Q: What does DFT-PBEsol give for niobium incorporated on the tantalum sublattice in TaRu (R3̄m, #166) (1 in 16)?
A: The energy of substitution is 0.13 eV.

Task: estimate the DFT-PBE result for ordered PtSSe₀.₅Te₀.₅ (Pm, #6).
Answer: density of states N(E) averaged over approximately E_F ± 0.4 eV 0.238 states/eV per atom

Task: estimate the rVV10 result for a 2D sheet of Sc₂Ge₂Se₅ (P3̄m1, #164) (2 layers).
Answer: mean nearest-neighbour distance 2.755 Å, separation of the outermost nuclei along the surface normal 29.06 Å and average spacing between adjacent layers 16.08 Å

Q: What does hybrid DFT (HSE06) give for CrBr2 (C2/m) (remark: not the ground state)?
A: The largest local spin magnetic moment μ_spin is 3.796 Bohr magnetons.

Task: estimate the DFT (r2SCAN) result for NbFeSb (F-43m).
Answer: cell volume per atom 17.3 Å³/atom

Task: estimate the PW91 result for the neutral phosphorus vacancy in B₆P (R3̄m, #166) (28-atom cell).
Answer: total spin moment per cell 0.992 Bohr magnetons and largest local spin magnetic moment μ_spin 0.244 Bohr magnetons

Q: What does DFT (r2SCAN) give for the (110) surface of ordered Cd₀.₅Hg₀.₅Te (Pmc2₁, #26) (8.0 Å film)?
A: The mean nearest-neighbour distance is 2.770 Å, the z_max − z_min of the slab's atomic positions is 5.896 Å and the shortest interatomic distance is 2.720 Å.

Task: estimate the DFT-PBE result for the (010) surface of B27 TiSi (5.4 Å film) (remark: doubtful: it includes the strain energy of another functional's geometry).
Answer: specific surface energy 1.91 J m⁻²

Q: What does DFT-PBEsol give for Zn substituting for Al (site 2 of 2) in InGaAl2O6 (R3) (1 in 8)?
A: The energy of substitution is 5.96 eV.

Q: What does rev-vdW-DF2 give for MnBi₂S₂Te₂ (R3m, #160)?
A: The magnetization M is 0.71 μ_B/atom.

Q: What does WC give for the (110) surface of NiCuAl2 (P4/mmm) (6.1 Å film)?
A: The work function Φ is 4.71 eV.

Task: estimate the PET-OMat-S (machine-learned potential) result for the (110) surface of cubic CdS (F4̄3m, #216) (10.3 Å film).
Answer: specific surface energy 0.36 J m⁻²

Task: estimate the DFT-PBE result for the (010) surface of CaZrSi₂ (Amm2, #38) (10.2 Å film).
Answer: specific surface energy 1.50 J m⁻²

Task: estimate the DFT-PBEsol result for PtPb₄ (Ccce, #68).
Answer: cell length a 6.691 Å, length of lattice vector b 12.07 Å, unit cell dimension c 6.682 Å, ρ 12.60 g/cm³, mean nearest-neighbour distance 2.873 Å and shortest interatomic distance 2.873 Å

Q: What does DFT (r2SCAN) give for the neutral carbon vacancy (next to 3 Ti and 3 V) in Ti₃VSi₂C₂ (P3m1, #156) (32-atom cell)?
A: The average displacement of first-nearest-neighbor atoms away from the defect site is 0.046 Å and the displacement d_max of the most displaced host atom is 0.079 Å.

Q: What does LDA (VWN) give for Ir₃Al (Pm3̄m, #221)?
A: The density of states N(E) averaged over approximately E_F ± 0.4 eV is 0.930 states/eV per atom.

Task: estimate the DFT-PBE result for the (110) surface of C1b MnCoSb (4.1 Å film).
Answer: specific surface energy 1.31 J m⁻²

Task: estimate the DFT-PBEsol result for the (112̄0) surface of Nb₂CSb MAX phase (8.3 Å film).
Answer: density of states N(E) averaged over approximately E_F ± 0.2 eV 0.667 states/eV per atom

Task: estimate the DFT-PBEsol result for CsCNS (Pnma).
Answer: cell volume per atom 25.6 Å³/atom
In experiments on CsCNS (Pnma), the volume is 26.31 Å³/atom (diffraction).

Task: estimate the DFT (r2SCAN) result for the (100) surface of Co₂Al₃ (C2/m, #12) (11.1 Å film).
Answer: work function Φ 4.08 eV

Task: estimate the HSEsol result for the (100) surface of ordered Zr₀.₅Ti₀.₅O₂ (I4̄m2, #119) (3.9 Å film).
Answer: calculated energy band gap 5.18 eV
Experiment gives bulk Zr0.5Ti0.5O2 (alloy, Pbcn) a band gap of 3.65 eV (diffuse reflectance at room temperature).

Task: estimate the revPBE result for ordered Mo₃Ga₀.₅Al₀.₅ (Pm3̄, #200).
Answer: density of states N(E) averaged over approximately E_F ± 0.4 eV 0.439 states/eV per atom

Q: What does DFT-PBE give for a neutral lithium interstitial defect in CdZn₅O₆ (P3m1, #156) (36-atom cell)?
A: The displacement d_max of the most displaced host atom is 0.194 Å.

Task: estimate the DFT-PBEsol result for MoB₄ (Immm, #71).
Answer: cell length a 2.942 Å, length of lattice vector b 4.953 Å and unit cell dimension c 5.760 Å

Q: What does DFT-PBE give for the (010) surface of GaAl2P3 (Imm2) (5.8 Å film)?
A: The ionization energy is 5.55 eV.

Q: What does DFT-PBEsol give for the (100) surface of RuP (Pnma) (11.0 Å film)?
A: The specific surface energy is 2.48 J m⁻².

Q: What does DFT-PBEsol give for ordered Ga₀.₂₅Al₀.₇₅As₀.₅Sb₀.₂₅P₀.₂₅ (Pm, #6) (remark: doubtful)?
A: The effective mass of electrons is 0.30 m₀.

Q: What does r²SCAN+D3(BJ)-ATM give for the (010) surface of Ta₂O₅ (Cmmm, #65) (19.5 Å film)?
A: The E_vac − E_CBM is 4.47 eV.
In the lab, Ta2O5 (phase not stated) shows an electron affinity of 3.2 eV.

Q: What does SCAN give for ordered Sn₀.₅Si₀.₅C (P4̄m2, #115)?
A: The cell volume per atom is 12.9 Å³/atom.

Task: estimate the DFT-PBE result for a neutral iridium-on-indium antisite defect (12-fold site) in LaIrIn₅ (P4/mmm, #123) (28-atom cell, from the pure elements).
Answer: defect formation enthalpy ΔH_f 0.91 eV

Task: estimate the PBEsol+D3 result for the (110) surface of Sn₂F₃I (Cmcm, #63) (12.2 Å film).
Answer: E_vac − E_CBM 2.69 eV

Task: estimate the DFT (r2SCAN) result for the (001) surface of TaNb₂C₃ (I4/mmm, #139) (6.7 Å film) (remark: doubtful: it includes the strain energy of another functional's geometry).
Answer: specific surface energy 1.54 J m⁻²